First-principles data

Compound & Symmetry & System & Functional & Atomic volume [Å^3/atom] & measured \\
\hline
Hf3TiRh2 & P4mm & -2.25% biaxial strain in the (001) plane & GGA-PBEsol & 17 & - \\
CoSi$_{2}$ & I4/mcm & at 3 GPa & optB88-vdW & 12 & CoSi2 (Fm-3m) at ambient pressure: volume = 12.87 Å³/atom (diffraction) \\
Al6P2AsSb3 & P3m1 & +1.5% biaxial strain in the (11-20) plane & r²SCAN & 26 & - \\
VCo & Pm$\bar{3}$m & - & r²SCAN & 12 & - \\
MgHgSn2P4 & I-4 & - & GGA-PBEsol & 25 & - \\
YB2 & I4/mmm & - & PET-OMAD-S (machine-learned potential) & 15 & YB2 (P6/mmm): volume = 11.98 Å³/atom (diffraction) \\
YAu$_{5}$ & P6/mmm & - & HSE & 20 & - \\
NbW3 & Immm & at 4 GPa & GGA-PBEsol & 16 & - \\
RuAl$_{2}$ & I4/mmm & - & HSEsol & 13 & - \\
post-perovskite MgGeO$_{3}$ & Cmcm & - & MACE-MPA-0+D3(BJ) (machine-learned potential) & 9 & MgGeO3 (C2/c): volume = 10.88 Å³/atom (293 K, diffraction) \\
AgHg$_{2}$InTe$_{4}$ & I$\bar{4}$2m & - & r²SCAN & 35 & - \\
MgAg$_{2}$SnS$_{4}$ & P$\bar{4}$2m & -2% biaxial strain in the (001) plane & SOGGA & 23 & - \\
MnP-type PdSi & Pnma & - & HSE & 15 & volume = 14.51 Å³/atom (diffraction) \\
Nb$_{4}$NiRu & P2/m & - & HSE & 16 & - \\
CdHg$_{2}$Te$_{3}$ & P3m1 & - & TM & 35 & - \\
GaAlN$_{2}$ & P3m1 & - & PET-OMAD-S (machine-learned potential) & 11 & - \\
Ga$_{2}$AlN$_{2}$As & P3m1 & - & GGA-PBEsol & 14 & - \\
NaCu$_{4}$P$_{3}$ & R$\bar{3}$m & - & r²SCAN & 16 & - \\
TaOBr2I & C2/m & - & HSE06+D3(BJ) & 27 & - \\
InGaN2 & R3m & at 16 GPa & PBEsol+D3(BJ) & 12 & - \\
Ti$_{5}$Ir & Cmmm & - & PET-OMAD-S (machine-learned potential) & 16 & - \\
Ga$_{7}$As$_{2}$Sb$_{5}$ & R3m & - & GGA-PBEsol & 27 & - \\
AlAu & P$\bar{6}$m2 & 1 + 1 superlattice & GGA-PBEsol & 17 & - \\
Zn$_{2}$Cd$_{3}$SSe$_{4}$ & Imm2 & - & PET-MAD-S 1.6 (machine-learned potential) & 26 & - \\